HfGeO4 [No. 65], +5.4% shear deformation between [001] and [100]; MACE-MPA-0+D3(BJ) (machine-learned potential); ΔE vs. the undeformed cell: 16.16 meV atom⁻¹; shear stress: 8.707 GPa
ZrSiC2 [No. 156]; optB88-vdW (remark: doubtful: it includes the strain energy of another functional's geometry); formation energy from the elements: -0.14 eV atom⁻¹
fluorite-type LuH2 [Fm-3m], -1% biaxial strain in the (001) plane; r²SCAN; volumetric mass density: 9.491 g/cc; average nearest-neighbour interatomic distance: 2.159 Å; minimum distance from H to its nearest neighbors: 2.159 Å; maximum first-shell H–neighbour separation r_max: 2.159 Å; ε_⊥ (normal to the (001) plane): 0.881 % [experimental value: unstrained LuH2 (fluorite, Fm-3m): density 9.22 g/cm³]
B2 MgPd; optB88-vdW; cell volume per atom: 16.0 Å3/atom [experimental value: volume 15.78 Å³/atom (diffraction)]
Mg3Al4 [No. 12], ε_biax = +1% in the (001) plane; PBE (remark: doubtful: it includes the strain energy of another functional's geometry); ΔE vs. the undeformed cell: -2.089 meV atom⁻¹
Mg2Pb [No. 225]; HSE06 (remark: doubtful: the gap is so narrow that the bands may be crossed or inverted); theoretical minimum direct energy gap: 0.672 eV
ordered MgSe0.2Te0.8 [No. 82]; PET-OMat-S+D3(BJ) (machine-learned potential); formation energy from the elements: -0.89 eV atom⁻¹
Li2Cu2NCl [Immm], +0.5% biaxial strain in the (010) plane; r²SCAN; orientationally averaged effective hole mass (harmonic average): 1.509 m₀; ΔE vs. the undeformed cell: 0.154 meV atom⁻¹; average in-plane stress (tensile positive): 0.301 GPa
Mg2Hg3SeTe4 [No. 44]; PET-MAD-S 1.6 (machine-learned potential) (remark: without LO-TO splitting); maximum zone-center phonon frequency (no LO-TO splitting): 270 cm⁻¹
PdCo [No. 156]; PBE; electronic DOS in a window of about ±0.2 eV centered on the Fermi energy: 0.967 states/eV per atom; mean Fermi velocity ⟨v_F⟩: 3.373 10⁵ m/s; spin polarization ratio near the Fermi energy: -61.26 %; largest local spin magnetic moment μ_spin: 1.870 μ_B; polarization-averaged intraband plasma energy: 5.828 eV; basal-plane Drude plasma energy ħω_p: 6.316 eV [experimental value: PdCo (phase not stated): ordered moment 2 μB (for Co, neutron diffraction)]
Li3In2 [No. 166]; PBEsol; electronic DOS in a window of about ±0.2 eV centered on the Fermi energy: 0.211 states/eV per atom
ordered AlP0.25As0.75 [No. 8]; GLLB-SC; theoretical band gap: 2.92 eV